Calculated properties

1. Li3AuBr4 (space group I4/mmm): PET-OMAD-S (machine-learned potential) average volume per atom 21.0 A^3/atom
2. rock-salt PbTe (space group Fm-3m), -2.4% uniaxial strain along [001]: PBE0 calculated smallest valence-to-conduction band gap at the same k-point 1.609 eV; vs measured: unstrained PbTe (rocksalt, Fm-3m): smallest direct gap 0.32 eV (300 K)
3. NbMoN2 (space group P-6m2): PET-MAD-S 1.6 (machine-learned potential) incompressibility 264 GPa
4. Ba2SrTi3O9 (space group Cmm2), biaxially strained by -3.6% in the (010) plane, cell otherwise fixed: DFT (PBEsol) mean distance to the closest neighbouring atom 2.082 Å, shortest O–neighbor distance in the first coordination shell 1.926 Å, distance from oxygen to the furthest atom in its first coordination sphere 1.953 Å
5. PbSi4C3Ge2 (space group I-4m2): MACE-MPA-0 (machine-learned potential) (remark: doubtful: it relaxed to a cell whose proportions differ from the given one's by over 8%) G_VRH 38.32 GPa, isotropic Young's modulus in the Voigt–Reuss–Hill (VRH) scheme 103.0 GPa, elastic modulus C11 158.7 GPa, elastic modulus C12 60.49 GPa, elastic modulus C13 99.08 GPa, elastic modulus C33 173.0 GPa
6. ordered Ta0.25Nb0.75C (space group P-6m2): revPBE (remark: doubtful: it includes the strain energy of another functional's geometry) E_f -0.48 eV/atom
7. Mn2FeCoNi12 (space group Pmmm): PET-OMat-S (machine-learned potential) G_VRH 91.73 GPa, isotropic Young's modulus in the Voigt–Reuss–Hill (VRH) scheme 234.2 GPa
8. MgCdZn2S4 (space group P3m1): PET-OMAD-S (machine-learned potential) E_f -0.90 eV/atom
9. ZrMoCoSi2 (space group I-4m2), (001) plane strained biaxially by +1%: DFT (PBEsol) lattice strain perpendicular to the (001) planes -1.163 %
10. PtTe (space group R-3m): rev-vdW-DF2 cell parameter a 3.986 Å, cell length c 20.22 Å, calculated density 11.56 g cm⁻³, mean distance to the closest neighbouring atom 2.621 Å, shortest Te–neighbor distance in the first coordination shell 2.621 Å, distance from tellurium to the furthest atom in its first coordination sphere 2.621 Å; vs measured: a = 3.958, c = 19.819 Å (295 K, powder X-ray diffraction)
11. WNbMo2 (space group C2/m): DFT (PBEsol) average DOS within approximately ±0.2 eV of the Fermi level 0.451 states/eV per atom, ⟨v_F⟩ 7.462 10⁵ m/s, unscreened plasma energy averaged over polarisation directions 7.468 eV, direction-averaged ρλ 8.017 10⁻¹⁶ Ω m²
12. rock-salt hafnium(III) nitride (space group Fm-3m): DFT-LDA cell parameter a 4.465 Å, calculated density 14.36 g cm⁻³, mean distance to the closest neighbouring atom 2.233 Å; vs measured: a = 4.52 Å (fcc), density 13.84 g/cm³ (fcc, theoretical density)